Li2CoGaF7 in Imma / PBE+U / formation energy from the elements: -2.81 eV/atom
Cu4Cr3NiO8 in No. 12 / PBE+U / formation energy from the elements: -1.42 eV/atom
MoReS4 in No. 187 / DFT-PBE (remark: doubtful: it includes the strain energy of another functional's geometry) / formation energy from the elements: -0.61 eV/atom
1T-zirconium(IV) telluride / SevenNet-0 (machine-learned potential) (remark: doubtful: it includes the strain energy of another functional's geometry) / formation energy from the elements: -0.90 eV/atom [experiment: formation enthalpy = -294.1 kJ/mol, or -1.016 eV/atom (powder, 298.15 K, fluorine combustion calorimetry)]
CoCuIr4O8 in F-43m / DFT-PBEsol / formation energy from the elements: -0.47 eV/atom
Cs2RbNiF5 in No. 127 / PBE+U / formation energy from the elements: -2.58 eV/atom
WSSe in No. 160 / DFT (LDA) / formation energy from the elements: -0.80 eV/atom
VZnAs in No. 5 / MACE-MPA-0 (machine-learned potential) / formation energy from the elements: -0.06 eV/atom
InB3N4 in No. 25 / MACE-MPA-0 (machine-learned potential) (remark: doubtful: it includes the strain energy of another functional's geometry) / formation energy from the elements: -0.12 eV/atom
Sr2InNbO6 in P4/mmm / DFT-PBEsol / formation energy from the elements: -2.64 eV/atom
K6HgTe4 in P63mc / DFT-PBE / formation energy from the elements: -0.92 eV/atom
InB7N8 in No. 38 / PET-OMAD-S+D3(BJ) (machine-learned potential) / formation energy from the elements: -0.84 eV/atom
In4Se3S in No. 156 / PET-OMAD-S+D3(BJ) (machine-learned potential) / formation energy from the elements: -0.46 eV/atom
WTi2VS8 in No. 35 / DFT-PBEsol / formation energy from the elements: -0.94 eV/atom
SMoO6 in No. 123 / DFT-PBE / formation energy from the elements: -0.88 eV/atom
PtCu5 in No. 12 / DFT-r2SCAN (remark: doubtful: it includes the strain energy of another functional's geometry) / formation energy from the elements: -0.08 eV/atom
YSc4N5 in No. 71 / DFT-PBE / formation energy from the elements: -1.84 eV/atom
AuPb4 in No. 68, orthorhombic Aea2 starting geometry / SevenNet-l3i5 (machine-learned potential) / formation energy from the elements: -0.06 eV/atom
KLi2Mn6O12 in No. 147 / PBE+U / formation energy from the elements: -2.00 eV/atom
WCrGe2Si2 in Amm2 / DFT (LDA) / formation energy from the elements: -0.19 eV/atom
Ta2Te3Se, 2D slab / PET-OMAD-S (machine-learned potential) / formation energy from the elements: -0.42 eV/atom
Ta2WCo9 in No. 160 / vdW-DF-cx / formation energy from the elements: -0.25 eV/atom
MoAg in No. 187 / DFT-r2SCAN (remark: doubtful: it includes the strain energy of another functional's geometry) / formation energy from the elements: 0.58 eV/atom
Sr2BN2I in No. 166 / BLYP / formation energy from the elements: -1.44 eV/atom
Zn2C in Pnnm / PET-MAD-S 1.6 (machine-learned potential) / formation energy from the elements: 0.53 eV/atom
quartz-type BPO4 in P3121 / DFT-PBEsol / formation energy from the elements: -2.39 eV/atom
YGa3N4 in No. 65 / DFT (LDA) (remark: doubtful: it includes the strain energy of another functional's geometry) / formation energy from the elements: -0.70 eV/atom
BaPdAgIn2 in I4mm / SevenNet-0 (machine-learned potential) / formation energy from the elements: -0.46 eV/atom
Eu2HgIn in No. 225 / PET-OMat-S (machine-learned potential) / formation energy from the elements: -0.53 eV/atom
LaTi2S4I in No. 123 / PBEsol+SOC (remark: doubtful: it includes the strain energy of another functional's geometry) / formation energy from the elements: -1.43 eV/atom
SrGa2TiO6 in No. 155 / DFT-PBEsol / formation energy from the elements: -2.28 eV/atom
NbSiC2 in No. 156 / DFT-PBEsol / formation energy from the elements: 0.05 eV/atom